Calculated properties

- InGaZnO₄ [R3m, No. 160], +1% equibiaxial strain in (101̄0), other strain components zero: HSE06 calculated bandgap energy 2.8 eV [measured: unstrained InGaZnO4 (R-3m): band gap 3.27 eV (powder, optical gap)]
- Hf₂PdNi₃Al₂ [P4̄m2, No. 115]: r2SCAN+rVV10 cell volume per atom 14 Å3/atom
- GaAlBAs₃ [P3m1, No. 156], under biaxial strain of -3% in the (0001) plane: r2SCAN perpendicular strain ε⊥ along the (0001) normal 1.228 %
- TiV₂Co₆Sn₃ [Immm, No. 71], P = 16 GPa: PBEsol density of states within about 0.4 eV of the Fermi energy 0.971 states/eV per atom, spin polarization near the Fermi level 5.12 %, maximum local spin moment 0.961 μ_B
- Nb2PtCu [C2/m]: PET-OMat-S (machine-learned potential) highest phonon frequency at q = 0 for the cell used in the calculation 247.6 cm-1
- Cs₂KCuF₆ double perovskite, -2.4% equibiaxial strain in (111), other strain components zero: r2SCAN (remark: without LO-TO splitting) top zone-centre optical mode 513 cm-1
- CsScCdBr₆ [P312, No. 149]: r2SCAN lowest zone-center optical phonon frequency (negative if imaginary) 34.43 cm-1, mean electronic dielectric constant ε∞ 2.976, long-wavelength refractive index n∞ averaged over polarisation directions 1.725, refractive index difference ne − no -0.154
- Rb2K3AgO2Te [Pmm2], +1% biaxial strain in the (100) plane: TASK calculated minimum direct band gap 3.198 eV